Calculated properties

## orthorhombic K3SbS4
r²SCAN, corrected for spin-orbit coupling results
calculated Eg^dir: 2.70 eV

## CoP (Pnma)
rev-vdW-DF2 results
isotropic modulus of rigidity: 112 GPa
orientation-averaged Young's modulus: 283 GPa
isotropic Poisson ratio ν: 0.263
elastic stiffness coefficient c11: 355 GPa
elastic stiffness coefficient c12: 140 GPa
elastic stiffness coefficient c13: 122 GPa

## antifluorite Mg2Pb
vdW-DF-cx results
ΔEf: -0.08 eV per atom
observed: formation enthalpy = -52.72 kJ/mol (antifluorite, 300 K)

## Cs2Hg3S4 (Ibam, No. 72)
DFT-r2SCAN results
atomization energy per atom: 2.34 eV per atom

## Yb2Ti2O7 (Fd-3m)
RPBE results
K0: 158 GPa
observed: bulk modulus = 219 GPa (high-pressure X-ray diffraction)

## CdI2-type CoI2
revPBE+D3 results
remark: D3 may have made this false; in its own antiferromagnetic order
net magnetic moment μ: 0.00 μB per atom

## cubic Laves phase LaAl2 (Fd-3m, No. 227)
r²SCAN+D4 results
elastic stiffness coefficient c33: 150 GPa
elastic stiffness coefficient c44: 43.9 GPa
elastic stiffness coefficient c66: 43.9 GPa

## orthorhombic CuGeO3 (Pmma, No. 51), on the r2SCAN+D4 structure
DFT-HSE06 results
remark: on the structure from r²SCAN+D4, of the electrons alone, at long wavelengths
refractive index (RI): 1.86
birefringence Δn: 0.152

## Na2CdSnS4 (C2)
DFT-HSE06 results
volume per atom: 27.2 Å3/atom

## β-NaFeO2-type ZnGeN2
r²SCAN+D3 results
ΔEf: -0.38 eV per atom

## tetragonal BiOBr (P4/nmm, No. 129)
PBE0 results
volume per atom: 23.3 Å3/atom
observed: volume = 20.64 Å³/atom (diffraction)

## Gd5Si3 (P63/mcm, No. 193)
DFT-r2SCAN results
net magnetic moment μ: 4.75 μB per atom